Calculated properties

We ran PBEsol on Cd4HgTe5 (space group R3m) (+1.6% biaxial strain in the (0001) plane) and found that its lattice constant a is 4.672 Å, its lattice constant c is 55.47 Å, its density is 6.122 g/cm³, its mean distance to the nearest neighbour is 2.820 Å, its shortest distance from Cd to its first shell of neighbours is 2.816 Å and its longest distance from Cd to its first shell of neighbours is 2.836 Å.
When ZrNb5N6 (space group C2/m) is calculated with LDA (VWN), the density of states within about 0.4 eV of the Fermi level is 0.401 states/eV per atom.
When Sc2InN3 (space group C2/m) (+1.5% shear strain between [001] and [010]) is calculated with PBEsol, the computed band gap is 1.02 eV.
We ran r2SCAN on InCu3O2 (space group Pmma) (at 4 GPa) and found that its longest distance from In to its first shell of neighbours is 2.333 Å and its change in volume is -7.515 %.
We ran LDA on CuO (space group P4_2/mmc) (+1% biaxial strain in the (001) plane) and found that its volume is 10.5 Å³ per atom. In experiments on unstrained CuO (C2/c), the volume is 10.13 Å³/atom (diffraction).
We ran revPBE on TaNbP2 (space group Pc) (Pc order with 38% unlike pairs) (remark: doubtful: it includes the strain energy of another functional's geometry) and found that its energy of formation is -0.95 eV per atom.
We ran PBEsol on Na2AgI3 (space group P-3m1) (+0.8% biaxial strain in the (0001) plane) and found that its volume is 30.8 Å³ per atom.
When HfSiC2 (space group R3m) (+2.25% biaxial strain in the (0001) plane) is calculated with PET-OMat-S (machine-learned potential), the volume is 13.8 Å³ per atom.
We ran PBEsol on cubic Rb2Se and found that its static permittivity is 6.2.
When Sr3ZrTi2O9 (space group P-3m1) (-0.75% biaxial strain in the (11-20) plane) is calculated with PBEsol, the computed smallest direct gap is 2.406 eV.
When tetrataenite (NiFe) (at 5 GPa) is calculated with PBEsol, the change in volume is -2.213 %.
When LiCe2ZnIn2 (space group P-6m2) is calculated with PBE, the net moment is 0.28 μB per atom.
We ran PBEsol on antiperovskite Cr3GaN (+2% biaxial strain in the (001) plane) and found that its density is 7.172 g/cm³, its mean distance to the nearest neighbour is 2.055 Å, its shortest distance from N to its first shell of neighbours is 1.869 Å, its longest distance from N to its first shell of neighbours is 1.927 Å and its strain normal to the (001) plane is -1.030 %.
When Cd4S3Se (space group P3m1) (-1% biaxial strain in the (0001) plane) is calculated with Stillinger-Weber (force field), the volume is 25.1 Å³ per atom.
We ran PET-OMAD-S+D3(BJ) (machine-learned potential) on SnNCl (space group P3m1) (-2% uniaxial strain along [1-100]) and found that its volume is 17.3 Å³ per atom.
When MnFePd6 (space group P4/mmm) is calculated with PBEsol, the density of states within about 0.2 eV of the Fermi level is 0.745 states/eV per atom, the spin polarisation near the Fermi level is -10.19 % and the largest spin moment on one atom is 3.824 μB.